Simulation summary

We ran PET-OMat-S (machine-learned potential) on L10 NiCu (P4/mmm) and found that its V/N is 11.2 Å3/atom.

When ordered SnS<sub>1.5</sub>Se<sub>0.5</sub> (Cm, no. 8) (Cm order) is calculated with PBE+D3(BJ), the V/N is 23.2 Å3/atom.

We ran DFT (r2SCAN) on FeAlO<sub>3</sub> (iron aluminum oxide) (R32, no. 155) (at 4 GPa) and found that its V/N is 9.1 Å3/atom. In the lab, FeAlO3 (Pna21) at ambient pressure shows a volume of 9.85 Å³/atom (298 K, diffraction).

We ran DFT-PBE on CsKPtF<sub>6</sub> (cesium potassium platinum fluoride) (F-43m, no. 216) and found that its V/N is 20.3 Å3/atom.

We ran MACE-MPA-0 (machine-learned potential) on zinc blende AlP (-0.8% biaxial strain in the (110) plane) and found that its V/N is 20.5 Å3/atom.

When TiFeSb (titanium iron antimonide) (F-43m, no. 216) is calculated with rSCAN (remark: doubtful), the V/N is 17.9 Å3/atom.

We ran SevenNet-l3i5 (machine-learned potential) on Hf<sub>2</sub>AlRbS<sub>5</sub>O (Amm2, no. 38) and found that its V/N is 23.2 Å3/atom.

We ran GFN1-xTB (tight binding) on InGaAlP<sub>3</sub> (indium gallium aluminum phosphide) (P3m1, no. 156) and found that its V/N is 23.1 Å3/atom.